Calculated properties

| Compound | Space group | Case | expt. | Method | Remark | Result |
|---|---|---|---|---|---|---|
| ordered W0.5Mo0.5Ge0.5Si1.5 | P21/m | neutral Si_W, 24-atom cell, μ_i = μ_i(pure element) | - | GGA-PBE | - | defect formation energy 4.3 eV |
| In3Ni2 | P-3m1 | (0001) slab, thickness t = 5.4 Å | - | r²SCAN | - | work function 4.4 eV |
| SeTeW | P-3m1 | atomically thin sheet, 3 monolayers | - | r²SCAN | doubtful | electron affinity 3.9 eV |
| 2H-WTe2 | P63/mmc | sheet, 3 layers | WTe2 (1T' monolayer, Pmn21): band gap 0.06 eV (monolayer, film, doped, ARPES) | GGA-PBEsol | - | calculated band gap 0.9 eV |
| ordered SnS1.5Te0.5 | P21/m | - | - | HSE | doubtful: the step to a band edge, which was taken from another method's bands, may not hold here | calculated band gap 0.0 eV |
| FeSi-type CrSi | - | - | formation enthalpy -15 kcal/mol (298 K) | r²SCAN | doubtful: it includes the strain energy of another functional's geometry | energy of formation -0.1 eV/atom |
| S2Si | P21/c | B_Si, site fraction 1/12 | - | PBE+D3(BJ) | - | net spin moment of the cell 1 μB; largest spin moment on one atom 0.125 μB |
| ε-FeSi | P213 | (001) slab, thickness t = 6.6 Å | - | LAK | doubtful | work function 4.6 eV |
| MgZnO2 | Cm | (010) surface, 4.9 Å film | - | GGA-PBE | doubtful: it includes the strain energy of another functional's geometry | surface energy 1.2 J/m2 |
| Pt3SSe5 | P3m1 | - | - | PBE+D3(BJ) | - | lattice constant a 3.741 Å; lattice constant c 14.34 Å |
| δ-MoN | P63mc | Se_N (site 2 of 2), Se doping level: 4.17% | - | GGA-PBEsol | - | lattice constant a 5.736 Å; lattice constant c 5.661 Å; mean distance from the doped site to its 6 nearest neighbours 2.367 Å; change in volume per atom 2.806 % |
| AgCu2Pt | Pmm2 | (110) slab, thickness t = 6.6 Å | - | WC | doubtful | work function 4.9 eV |
| orthorhombic CuO2Sr | - | (001) slab, thickness t = 8.0 Å | - | GGA-PBE | - | electron affinity 3.4 eV |
| Pd3Zn | P63/mmc | - | - | GGA-PBE | - | calculated band gap 0.0 eV |
| Pb3C2Ge | P3m1 | B substituting for C (site 2 of 2), 25% B | - | GGA-PBE | - | density of states within about 0.4 eV of the Fermi level 0.274 states/eV per atom |
| GeSi3O8 | Cmmm | N substituting for O (site 1 of 3), 1 in 16 | - | HSE06@PBE | - | calculated widest gap near the Fermi level 3.048 eV; calculated gap between filled and empty levels 2.601 eV; net spin moment of the cell 1 μB; largest spin moment on one atom 0.287 μB |